Computed values

Within LC-ωPBE, CsCdAuS2 in Cmme (on the r2SCAN+rVV10 structure) is found to have a theoretical bandgap energy of 7.45 eV. As measured, CsCdAuS2 (orthorhombic) has a band gap of 3.06 eV.
Within PBEsol, AuI in P4_2/ncm is found to have an E_form of 0.01 eV atom⁻¹. As measured, it has a formation enthalpy of 0 eV/atom (298 K).
BaIn2La2Se7 in Pbam was studied in vdW-DF3-opt2, where its E_form equals -1.48 eV atom⁻¹.
cubic CTi was studied in HSE06, where its lattice constant a equals 4.305 Å. Measurements on it find a = 4.327 Å.
Within r²SCAN, ClO8Pb2Se2V in P2_1 is found to have an E_form of -1.47 eV atom⁻¹.
Within r²SCAN+D3, Ba2O6WZn in Fm-3m is found to have a static relative permittivity of 29.6. As measured, Ba2O6WZn (Fm-3m) has a static permittivity of 28.1 (ceramic, at 8 GHz, sintered at 1340 C).
Within HSE06, NaCl-type IK is found to have a bulk modulus of 11 GPa. Experimentally, it has a bulk modulus of 11.9 GPa.
Within PET-OMATPES (a learned potential that was trained on r²SCAN), at its own relaxed structure and not DFT's, Fe2MnSi in Fm-3m is found to have an E_form of -0.18 eV atom⁻¹.
O3SeZn in Pbca was studied in r²SCAN+rVV10, where its theoretical bandgap energy equals 4.66 eV.
Within r²SCAN0, H2O2Sr in Pnma is found to have a theoretical bandgap energy of 7.04 eV.
Within AM05, Pb2Nb2O3(SeO3)4 in C2/c is found to have a lattice constant a of 26.768 Å, a b of 7.138 Å, a c lattice constant of 7.730 Å and a beta of 94.23 deg.
CaOSZn in P6_3mc was studied in r²SCANh, where its lattice constant a equals 3.751 Å and its c lattice constant equals 11.322 Å. In experiments on it, a = 3.757 Å (hexagonal).
Mn3S12Sb4Sm2 in C2/m (with r2SCAN cell and atomic positions) was studied in B3LYP (remark: 4f levels left out), where its theoretical min. direct gap equals 2.42 eV. In the lab, it shows an optical gap of 1.5 eV.
Within PBE, kesterite-type Cu2GeS4Zn is found to have a lattice constant a of 5.363 Å and a c lattice constant of 10.652 Å. Experiment gives Cu2GeS4Zn (I-4) a = 5.342, c = 10.51 Å (X-ray diffraction).
Within PBEsol, zinc blende CdTe in F-43m is found to have an E_form of -0.39 eV atom⁻¹. Measurements on it find a formation enthalpy of -24.3 kcal/mol, or -0.5269 eV/atom (298 K).
Within revPBE, L12 FePd3 in Pm-3m is found to have a V/N of 15.0 Å3/atom.